Simulation summary

Crystal  Space group  System  Theory  Result  experiment
KYS₂  R3̄m, rhombohedral  +2% biaxial strain parallel to (112̄0), zero out-of-plane strain  HSE06 hybrid DFT  min. optical phonon freq. at Γ (imag. as negative) 89.11 cm-1  -
Hg₄Zn₃Se₂Te₅  R3m, rhombohedral  +0.8% biaxial strain parallel to (112̄0)  Stillinger-Weber (force field)  min. optical phonon freq. at Γ (imag. as negative) 19.19 cm-1  -
Zn₃Cu  I4/mmm, tetragonal  constrained to the Au₃Cu lattice  DFT (PBEsol)  min. optical phonon freq. at Γ (imag. as negative) 66.98 cm-1  -
ZnIn3AsTe4  P1  -  PET-OMAD-S (machine-learned potential)  min. optical phonon freq. at Γ (imag. as negative) 53.12 cm-1  -
L12 ZrRh3  Pm-3m  +3.6% biaxial strain in the (111) plane, other dimensions held  PET-MAD-S 1.6 (machine-learned potential)  min. optical phonon freq. at Γ (imag. as negative) 114.2 cm-1  -
PdAuZn10  C2/m  -  HSE06 hybrid DFT  min. optical phonon freq. at Γ (imag. as negative) 51.37 cm-1  -
NbCuCo₄  F4̄3m, cubic  -  r2SCAN meta-GGA  min. optical phonon freq. at Γ (imag. as negative) 105.2 cm-1  -
K₂GaInO₄  P2/m, monoclinic  -  DFT (PBEsol)  min. optical phonon freq. at Γ (imag. as negative) 107.6 cm-1  -
TiRuCu₂  P4/mmm, tetragonal  -  MACE-MPA-0 (machine-learned potential)  min. optical phonon freq. at Γ (imag. as negative) 155.3 cm-1  -
TaNi5  P-62m  -  r2SCAN meta-GGA  min. optical phonon freq. at Γ (imag. as negative) 139.7 cm-1  -
CaCl2-type platinic oxide  -  -  WC  min. optical phonon freq. at Γ (imag. as negative) 178.1 cm-1  -
mercuric molybdate  C2/c, monoclinic  -  r²SCAN+D3(BJ)-ATM  min. optical phonon freq. at Γ (imag. as negative) 62.88 cm-1; ⟨ε∞⟩ 5.005; static refractive index n(0) averaged over directions 2.237  -
ScAg5  P4/mmm  -  DFT (PBEsol)  min. optical phonon freq. at Γ (imag. as negative) 81.18 cm-1  -
In3Al2As5  R3m  at 2 GPa  HSE06 hybrid DFT  min. optical phonon freq. at Γ (imag. as negative) 35.31 cm-1  -
CuAgB₂S₂Se₂  C2, monoclinic  +1.6% biaxial strain parallel to (010), zero out-of-plane strain  DFT (PBEsol)  min. optical phonon freq. at Γ (imag. as negative) 38.72 cm-1; ⟨ε∞⟩ 9.186; static refractive index n(0) averaged over directions 3.031  -
Rb2TiCl4Br2  I4/mmm  -  r2SCAN meta-GGA  min. optical phonon freq. at Γ (imag. as negative) 24.06 cm-1; ⟨ε∞⟩ 3.302; static refractive index n(0) averaged over directions 1.817; birefringence (ne − no) 0.078  -
hcp elemental cadmium  -  P = 1.5 GPa  r2SCAN meta-GGA  min. optical phonon freq. at Γ (imag. as negative) 39.40 cm-1; basal-plane ρe-ph at room temperature 9.283 μΩ-cm; phonon contribution to the c-axis resistivity at room temperature 14.87 μΩ-cm; dimensionless electron–phonon coupling λel-ph 0.639; electronic mean free path at room temperature 12.30 nm  Cd (P63/mmc) at ambient pressure: resistivity 7.73 μΩ cm (along c, near 273 K (temperature printed as 237 K)), electron–phonon coupling constant 0.38 (by McMillan's formula, inverted McMillan formula from Tc and the Debye temperature); Cd (hcp, P63/mmc) at ambient pressure: resistivity 6.54 μΩ cm (in the basal plane, 298 K)
BePbGe2P4  I-4  -  r2SCAN meta-GGA  min. optical phonon freq. at Γ (imag. as negative) 54.44 cm-1  -
KMgCuS2  P2/c  at 4.5 GPa  r2SCAN meta-GGA  min. optical phonon freq. at Γ (imag. as negative) 24.25 cm-1  -
D022 vanadium trialuminide  -  +1% biaxial strain parallel to (110), zero out-of-plane strain  HISS  min. optical phonon freq. at Γ (imag. as negative) 227.7 cm-1  -
ZrNbRe₂  P4/mmm, tetragonal  -  r2SCAN meta-GGA  min. optical phonon freq. at Γ (imag. as negative) 125.7 cm-1  -
Na₂TlTaSe₄  I4̄2m, tetragonal  -  r²SCAN+D3(BJ)-ATM  min. optical phonon freq. at Γ (imag. as negative) 35.99 cm-1; ⟨ε∞⟩ 6.144; static refractive index n(0) averaged over directions 2.479; birefringence (ne − no) 0.137  -
Gd₅In  P4/mmm, tetragonal  -  SevenNet-0 (machine-learned potential)  min. optical phonon freq. at Γ (imag. as negative) 26.52 cm-1  -
Ir₂NiAu₂  R3̄m, rhombohedral  constrained to the Ir₂Cu₂Ni lattice  PET-OMat-S (machine-learned potential)  min. optical phonon freq. at Γ (imag. as negative) 70.11 cm-1  -